Computed values

PET-OMat-S (machine-learned potential) predicts that CoPS (cobalt phosphosulfide) (P2<sub>1</sub>/c) has a V/N of 13.6 Å³/atom.
r2SCAN+D3(BJ) predicts that RbLiWO<sub>4</sub> (I-4) has a V/N of 18.2 Å³/atom.
PET-OMat-S (machine-learned potential) predicts that In<sub>4</sub>N<sub>3</sub>As (P3m1) has a V/N of 18.9 Å³/atom.
r2SCAN+D3(BJ) predicts that Sc<sub>2</sub>Bi<sub>2</sub>Sb<sub>2</sub>Te<sub>9</sub> (Cm) has a V/N of 32.9 Å³/atom.
r2SCAN predicts that Rb<sub>2</sub>SiH<sub>5</sub>F (I4mm) has a V/N of 15.2 Å³/atom.
PBEsol gives MgZrO<sub>3</sub> (magnesium zirconate) (Pnma) a V/N of 11.4 Å³/atom.
r2SCAN predicts that La2Cu2O5 (Pbam) has a V/N of 12.4 Å³/atom. Experiment gives La2Cu2O5 (Pbam) a volume of 12.53 Å³/atom (diffraction).
HSE06 predicts that Ga<sub>3</sub>As<sub>2</sub>Sb (Cmc2<sub>1</sub>) has a V/N of 24.8 Å³/atom.
AM05 predicts that ordered Cd<sub>0.375</sub>Zn<sub>0.625</sub>O (Pm) has a V/N of 13.3 Å³/atom.
r2SCAN+D4 predicts that SrAu<sub>2</sub>SiSe<sub>4</sub> (I222) has a V/N of 26.2 Å³/atom.
PET-OMat-S (machine-learned potential) gives Ti<sub>5</sub>MnRh<sub>4</sub> (P4/mmm) a V/N of 14.6 Å³/atom.
PBEsol predicts that Ba<sub>4</sub>Rh<sub>2</sub>AuZn (P-6m2) has a V/N of 35.9 Å³/atom.